Within PBE, BaSrZr2O6 [Cmmm] is found to have an electron band mass of 0.53 m_e.
Within MACE-MPA-0 (machine-learned potential), strontium tin oxide (SrSnO3) [Cmcm] is found to have a formation enthalpy of -2.32 eV/atom.
Within r2SCAN, Ta5Pt3Si8 [Pm] is found to have a near-Fermi-level density of states (DOS, window half-width ≈ 0.4 eV) of 0.355 states/eV per atom.
PAs [R3m] was studied in LDA (remark: doubtful: it relaxed to a cell whose proportions differ from the given one's by over 8%), where its formation enthalpy equals 0.02 eV/atom.
Within PBE+D3(BJ), ZrTiCl8 [P2] is found to have a mean atomic volume of 26.2 Å³ per atom.
As measured, GeO2 (P42/mnm) has a volume of 9.22 Å³/atom (diffraction). Within PET-OMat-S (machine-learned potential), rutile germanium oxide [P42/mnm] is found to have a mean atomic volume of 9.8 Å³ per atom.
Ti5TaC4 [P3m1] was studied in r2SCAN+rVV10, where its computed VBM–CBM gap equals 0.00 eV.
Within GFN1-xTB (tight binding), Cu4ClI3 [Cm] (at 1 GPa) is found to have a computed direct band gap of 2.236 eV.
Within PET-OMat-S (machine-learned potential), NaCrSSe [R3m] is found to have a bulk modulus B0 of 53 GPa.
Within MACE-MPA-0 (machine-learned potential), a sheet of VSSe is found to have an average two-dimensional elastic modulus E2D of 86.22 N/m.
Within r2SCAN, a sheet of GeSb2Se4 (remark: doubtful) is found to have an E_vac − E_VBM of 5.81 eV.
YSc2AlN4 [I-4m2] (uniaxially strained by +0.75% along [100]) was studied in PBE, where its lattice constant c equals 8.958 Å, its ρ equals 4.580 g cm⁻³, its mean distance to the closest neighbouring atom equals 2.186 Å, its minimum first-shell distance around Y equals 2.294 Å, its distance from Y to its farthest first-shell neighbor equals 2.315 Å and its average transverse strain equals -0.167 %.
A sheet of HfSnS2Se2 (+1% uniaxial strain in its plane, at right angles to a shortest lattice vector) was studied in PBE (remark: doubtful), where its WF equals 6.15 eV.
Experimentally, Ta2O5 (Amm2) has a band gap of 4.0 eV (powder, diffuse reflectance). tantalum(V) oxide (Ta2O5) [Cmmm] was studied in GW (G₀W₀@PBE), where its computed direct band gap equals 4.079 eV.
Within HSE06@PBE, Ga2SeS [P63mc] is found to have a computed VBM–CBM gap of 1.93 eV.
Within PBE+U, GdV6Pb2Sn4 [P6/mmm] is found to have a mean atomic volume of 19.3 Å³ per atom.
Li2O [Pn-3m] was studied in HSE06, where its computed direct band gap equals 4.655 eV.
In experiments on Au5Sn (R32), the formation enthalpy is -34.8 kJ/mol, or -0.0601 eV/atom (ζ′, hcp). ζ′-Au5Sn was studied in PW91, where its formation enthalpy equals -0.04 eV/atom.
Ga3Al5As8 [P3m1] ((11-20) plane strained biaxially by +2.4%) was studied in LDA, where its mean atomic volume equals 23.1 Å³ per atom.
Within PBE+D3, Ga5AlAs6 [Cm] is found to have a hole effective mass mh* harmonically averaged over directions of 0.087 m_e.
In experiments on SiC (P3m1), the volume is 10.34 Å³/atom (diffraction). Within Tersoff (force field), carborundum (SiC) [R3m] (remark: doubtful: it relaxed to a cell whose proportions differ from the given one's by over 8%) is found to have a mean atomic volume of 10.8 Å³ per atom.
Within r2SCAN, niobium monophosphide (NbP) [P63/mmc] is found to have a mean atomic volume of 19.2 Å³ per atom.
Within LDA, NaH6SeO6F [R3] is found to have an electron band mass of 0.85 m_e.
GdYO2 [R3m] was studied in PBE, where its formation enthalpy equals -2.72 eV/atom.